Computed values

At the r2SCAN+rVV10 level, a (01-12) slab of Li4HgSn3F18 in R-3 shows an ionization potential of 9.21 eV.

According to r²SCAN, Sr4Sm4Ga3AlO16 in P-1 (remark: 4f moments left out) has a total magnetic moment per atom of 0.00 Bohr magnetons per atom.

At the a learned potential, on slabs that it relaxed and DFT didn't level, Fe4Co2GaBi2 in Cmcm shows a Wulff-averaged surface energy from slabs optimized by a machine learning interatomic potential without DFT relaxation of 1.03 J/m^2, an area fraction of the dominant facet family in the Wulff shape (MLIP-relaxed slabs, no DFT relaxation) of 55 %, a flatness of the Wulff polyhedron based on surface slabs relaxed only with a machine-learned force field of 1.23, a Wulff shape elongation (MLIP-relaxed slabs, no DFT relaxation) of 1.48 and a Wulff shape sphericity (MLIP-relaxed slabs, no DFT relaxation) of 0.89.

At the DD-r2SCANH with spin-orbit coupling level, ZnBe3Te4 in P3m1 shows a calculated band gap of 2.38 eV.

According to r2SCANh, Ba6SrCuSn8O24 in Cm has a calculated band gap of 2.25 eV.

According to r²SCAN, ZrCo2Ge2 in I4/mmm has a calculated band gap of 0.00 eV.

According to r2SCAN+rVV10, InGeAsO6 in P-31c has a ΔH_f of -1.76 eV atom⁻¹.

At the r2SCAN+rVV10 level, LiYMgSe3 in C2/m shows a total magnetic moment per atom of 0.00 Bohr magnetons per atom.

At the r²SCAN level, Ni18ZnGa11Al6 in P-62m shows a volumetric mass density of 6.85 g cm⁻³, a formation energy with respect to competing phases of 75 meV/atom, an E_coh of 4.25 eV atom⁻¹ and a density of states at the Fermi level of 0.36 per eV per atom.

At the r²SCAN level, aeschynite-type YCrWO6 shows a ΔH_f of -2.88 eV atom⁻¹.

According to r2SCAN+rVV10, Ga4Al4GeSiSb4Te2 in P222 has a ΔH_f of -0.21 eV atom⁻¹.

At the r2SCAN+rVV10 level, TiCd2 in C2/m shows a volumetric mass density of 7.73 g cm⁻³, a formation energy with respect to competing phases of 128 meV/atom, an E_coh of 2.47 eV atom⁻¹ and a density of states at the Fermi level of 0.60 per eV per atom.

At the HSE06 level, RbAlCl4 in Pnma shows a calculated minimum direct band gap of 6.86 eV.

At the r2SCAN+rVV10 level, CsBeSi3P5 in C2/c shows an area-weighted mean surface energy from the Wulff construction of 0.64 J/m^2, a percentage area of the main crystallographic form in the equilibrium habit of 57 %, a Wulff shape flatness of 2.56, an elongation of the equilibrium morphology of 1.03, an ECS sphericity of 0.77 and a nanoparticle formation energy (size 5 nm) of -0.322 eV atom⁻¹.

At the r²SCAN level, Hf2Zr4Pb2SnC4 in R3m shows a B_0 of 110 GPa.

According to r²SCAN, cobalt sulfarsenide in P2_13 has a minimum anti-site pair energy of 4.60 eV.

When OsSi (Pm-3m) is measured, the density is 13.98 g/cm³ (CsCl type). At the r2SCAN+rVV10 level, CsCl-type osmium monosilicide shows a volumetric mass density of 14.41 g cm⁻³, an E_coh of 7.06 eV atom⁻¹ and a density of states at the Fermi level of 0.129 per eV per atom.

At the r²SCAN level, Ti3Ir2SnO in Fd-3m shows a total magnetic moment per atom of 0.00 Bohr magnetons per atom.

At the r²SCAN level, KVO3·H2O in Pnma shows a volumetric mass density of 2.59 g cm⁻³, a formation energy with respect to competing phases of 13 meV/atom and an E_coh of 4.66 eV atom⁻¹.

At the r²SCAN level, Sr4Be4Ge19 in I-43m shows a B_0 of 67 GPa.

Experiment gives YIr2Si2 (P4/nmm) a band gap of 0 eV (a metal, no gap). According to r²SCAN, ThCr2Si2-type YIr2Si2 has a calculated band gap of 0.00 eV.

According to r2SCAN+rVV10, W10Mo5Tc3SnBi in Amm2 (treated as non-magnetic) has a calculated band gap of 0.00 eV.

According to band alignment (HSE06, as a correction to r2SCAN), the (100) surface of monoclinic LaTaO4 in P21/c has a HSE06 CBO vs. InP of 2.31 eV, a HSE06 valence band offset (hole barrier) from InP of 1.39 eV and a limiting energy barrier from InP at the lowest-energy facet with the HSE06 hybrid functional of 1.39 eV.

At the r2SCAN+rVV10 level, Cs2Pd3Te4 in Fmmm shows a volume of 32.8 A^3/atom.

Experiment gives K2Si2O5 (Cc) a volume of 15.15 Å³/atom (150 K, diffraction). According to r²SCAN, potassium disilicate in P2_1/c has a volume of 16.3 A^3/atom.

At the r2SCAN+rVV10 level, Na2La2Hf5Be11 in R-3m shows a volumetric mass density of 6.14 g cm⁻³ and an E_coh of 4.47 eV atom⁻¹.

At the r2SCAN+rVV10 level, Zn2Sb3I in C2/c shows a calculated band gap of 1.35 eV.

According to r2SCAN+rVV10, the (10-2) surface of Li4Sr4Sb3As in Pm (remark: may be polar) has a γ_surf of 0.80 J/m^2.

At the PBEsol level, Na2AlThHO4 in I4/mcm shows a volume of 11.6 A^3/atom.

According to r²SCAN, a (0001) slab of KScHf3N5 in R3m has a γ_surf of 0.64 J/m^2.

According to r²SCAN, the (111) surface of Li2C2 in Cmce has a γ_surf of 0.40 J/m^2.

According to r²SCAN, Ni4Pd5 in Immm has a total magnetic moment per atom of 0.59 Bohr magnetons per atom.